Calculated properties

Formula & Symmetry & System & Method & Remark & Result & lab value \\
\hline
Ta5Nb3C8 & R3m & -0.75% uniaxial strain along [0001] & PBE & - & mean transverse strain 0.205 % & - \\
TlCuI$_3$ & P6$_3$/mmc, #194 & - & SevenNet-l3i5 (machine-learned potential) & - & volume 34.3 Å³/atom & - \\
IrAl$_3$ & R$\bar{3}$m, #166 & [1$\bar{1}$00] axis strained uniaxially by -1.6% & LAK & - & density of states within about 0.2 eV of the Fermi level 0.350 states/eV per atom & - \\
Ti$_2$NbW$_3$Al$_{10}$ & P4mm, #99 & -1.5% biaxial strain parallel to (110) & PBE & - & density of states within about 0.4 eV of the Fermi level 0.477 states/eV per atom & - \\
Sr$_4$Fe$_6$SeO$_{16}$ & Fmm2, #42 & - & PBE+U & - & largest spin moment on one atom 4.210 μB & - \\
Al2SbAs & P-4m2 & - & PBEsol & - & hole mass (harmonic mean over directions) 0.182 m_e & - \\
K2NiF4-type dicalcium silicate & - & - & r2SCAN+rVV10 & doubtful: it includes the strain energy of another functional's geometry & formation energy -3.28 eV/atom & Ca2SiO4 (larnite, P21/c): formation enthalpy = -2307 kJ/mol (298 K) \\
CdMnS2 & C2/m & +3% biaxial strain in the (001) plane & LDA & - & net magnetic moment 0.00 μB/atom & - \\
AuBi$_2$Sb$_2$ & Aea2, #41 & - & PBEsol & - & density 10.38 g/cm³; mean distance to the nearest neighbour 2.878 Å; lattice constant a 6.590 Å; lattice constant b 12.81 Å; lattice constant c 6.508 Å; mean distance from the Bi site to its 4 nearest neighbours 3.101 Å & - \\
tetragonal lead titanate & - & +2% biaxial strain parallel to (110) & PBEsol & - & hole mass (harmonic mean over directions) 0.511 m_e; energy relative to the unstrained cell 5.659 meV/atom; mean in-plane stress, positive in tension 3.533 GPa & - \\
CdHg$_2$ZnS$_4$ & Cm, #8 & +4.5% shear deformation between [010] and [100] & PBEsol0 & - & calculated smallest direct gap 1.812 eV & - \\
vacancy-ordered double perovskite cesium hexachlorostannate & - & ε$_{biax}$ = +1.5% in the (001) plane, all other strains zero & HSE06@PBE & - & calculated band gap 4.06 eV & unstrained Cs2SnCl6 (cubic vacancy-ordered perovskite, Fm-3m): optical gap = 4.4 eV (powder, optical absorption) \\
rock-salt lanthanum arsenide & - & - & r2SCAN & - & volume 29.8 Å³/atom & volume = 28.72 Å³/atom (diffraction) \\
Ge2SiC & P3m1 & +3% biaxial strain in the (0001) plane, other dimensions held & LDA & - & energy relative to the unstrained cell 18.77 meV/atom; mean in-plane stress, positive in tension 6.365 GPa & - \\
bismuth disulfide & C2/m, #12 & - & SCAN & - & hole mass (harmonic mean over directions) 0.312 m_e & - \\
HfZrVN3 & I4mm & - & MACE-MPA-0 (machine-learned potential) & - & lowest optical phonon at the zone centre (negative if imaginary) 105.7 cm⁻¹ & - \\
ZrMoN$_2$ & R$\bar{3}$m, #166 & +1.5% biaxial strain parallel to (0001) & r2SCAN & - & density of states within about 0.2 eV of the Fermi level 0.551 states/eV per atom & - \\
LaLuO3 & P3m1 & - & PBE & doubtful & mean electron effective mass 1.33 m_e & - \\
Fe$_3$Pt$_4$Ni$_5$ & Pmmm, #47 & [001] axis strained uniaxially by +1.2% & r2SCAN & - & density of states within about 0.4 eV of the Fermi level 0.625 states/eV per atom; spin polarisation near the Fermi level -52.44 %; largest spin moment on one atom 3.354 μB & - \\
Ta$_2$NbWAl$_{12}$ & Pmmm, #47 & external pressure of 20 GPa & optB88-vdW & doubtful & density of states within about 0.4 eV of the Fermi level 0.199 states/eV per atom & - \\
pyrochlore yttrium hafnate & Fd$\bar{3}$m, #227 & [001] axis strained uniaxially by +2% & PBE & - & volume 13.4 Å³/atom & - \\
SnHfSi$_2$O$_8$ & Imm2, #44 & - & LDA & - & calculated smallest direct gap 2.901 eV & - \\
merenskyite (palladium ditelluride) & - & external pressure of 1.5 GPa & PBE & doubtful & mean Fermi velocity 6.103 10⁵ m/s & - \\
NiSb3 & Im-3 & on the lattice of RhSb3 & r2SCAN & - & density of states within about 0.4 eV of the Fermi level 0.515 states/eV per atom & - \\
A15 trivanadium silicide & - & +0.5% biaxial strain parallel to (111) & r2SCAN & without LO-TO splitting & highest zone-center phonon frequency 351 cm-1 & - \\
MnCdTe$_2$ & R3m, #160 & - & LDA & not the ground state & formation energy -0.12 eV/atom & - \\
La$_2$PtAlSn$_2$ & Imm2, #44 & - & PET-OMAD-S (machine-learned potential) & - & volume 25.9 Å³/atom & - \\
8H-silicon carbide & - & +0.8% biaxial strain parallel to (0001) & PBE+D3 & - & hole mass (harmonic mean over directions) 0.637 m_e & unstrained SiC (phase not stated): hole mass = 1 m_e (mean value) \\
Rb2Cr4O7 & Cm & - & PBE+U & - & calculated gap between filled and empty bands at the mesh's k-points, which can be wider than the band gap (0 if under 0.1 eV) 1.01 eV & - \\
Sr$_2$ZrPbO$_6$ & Amm2, #38 & - & CHGNet 0.3.0 (machine-learned potential) & - & volume 15.4 Å³/atom & - \\
AlB$_2$N$_3$ & P3m1, #156 & - & rev-vdW-DF2 & - & volume 8.8 Å³/atom & - \\
TaNbP$_2$ & P$\bar{6}$m2, #187 & - & PBE & - & elastic constant C13 146.3 GPa; elastic constant C33 408.9 GPa; elastic constant C44 190.8 GPa & - \\